compound & symmetry & system & method & remark & result & experimental value \\
\hline
tetradymite (Bi2Te2S) & R-3m & - & r²SCAN+rVV10 & - & calculated Eg (direct) 0.60 eV & band gap 0.22 eV (polycrystal, from the Seebeck coefficient against temperature) \\
La5Si3O & I4/mcm & - & Meep, on r²SCAN & - & extinction ratio of the wire-grid polariser at a wavelength of 365 nm 23.4 dB; transmission of the wire grid at 365 nm 65 % & - \\
potassium copper niobium selenide (KCu2NbSe4) & Ama2 & - & r²SCAN+rVV10 & - & magnetization M 0.0 Bohr magnetons per atom & - \\
lutetium tungsten oxide (LuWO4) & P-1 & - & r²SCAN+U & without LO-TO splitting & top zone-centre optical mode 839 1/cm & - \\
zinc-blende CdSe & - & - & phonons at Γ and the response to a field (r²SCAN+rVV10) & - & static dielectric constant εs (AMSET input) 9.9; ħω_po 26 meV & - \\
Ag2CdSiS4 & Pc & - & r2SCAN & - & G 16 GPa; Young's modulus 44 GPa & - \\
Ni3Sb2Te2 & Cm & - & r2SCAN & - & electrical resistivity of a square nanowire 8 nm wide at 300 K (r2SCAN) 30.2 μΩ cm & - \\
wurtsalt ZnZrN2 & - & temperature: 300 & Boltzmann equation in PET-MAD, on a structure that the potential relaxed and DFT didn't & - & average lattice thermal conductivity at 300 K from the Boltzmann transport equation with a machine-learned potential 8.62 W/m-K; largest principal value of the lattice thermal conductivity tensor at 300 K (machine learning interatomic potential, phonon BTE) 8.99 W/m-K; lattice contribution to the thermal conductivity at 300 K, minimized over direction (Boltzmann equation, ML interatomic potential) 7.89 W/m-K; max-to-min anisotropy ratio of the phonon thermal conductivity at 300 K from BTE calculations with a machine-learned force field 1.14; average isotopically pure lattice thermal conductivity at 300 K (BTE, machine-learning potential) 8.85 W/m-K; average fractional linewidth Γ/ω at T = 300 K from the phonon BTE with an ML potential 2.92 % & - \\
ScSeS & P-1 & - & HSE06 & - & calculated Eg (direct) 1.86 eV & - \\
stannite Ag2CdGeSe4 & - & - & r2SCAN & - & formation energy from the elements -0.4 eV atom⁻¹ & - \\
iron iridium bromide (FeIrBr6) & P-31c & - & r²SCAN+U+rVV10 & - & four-phonon contribution to the total scattering rate of heat-carrying phonons at 300 K (BTE, r2SCAN+U) 7.3 %; phonon mean free path at 50% cumulative lattice thermal conductivity at 300 K (BTE, r2SCAN+U) 29.0 nm & - \\
zirconium vanadium oxide (ZrVO4) & P2/c & - & r2SCAN & - & V/N 10 Å^3/atom & - \\
SmPd2Ga intermetallic & Pnma & - & r2SCAN & 4f moments left out & magnetization M 0.0 Bohr magnetons per atom & - \\
yttrium indium oxide (YInO3) & Ibca & wavelength: 193, thickness: 2000, diameter: 50, bias: 3, gap: HSE06, bands: semilocal & a photodiode's simulation (drift-diffusion, with HSE06's gap and AMSET on r²SCAN's bands) & - & quantum efficiency η at λ = 193 nm 100 % & - \\
neodymium gold silicide (NdAu6Si2) & P4/mmm & - & r2SCAN & 4f moments left out & magnetization M 0.0 Bohr magnetons per atom & - \\
ordered Sn0.25Ge0.25Si0.5 & I-42d & - & r2SCAN & - & formation energy from the elements 0.1 eV atom⁻¹ & - \\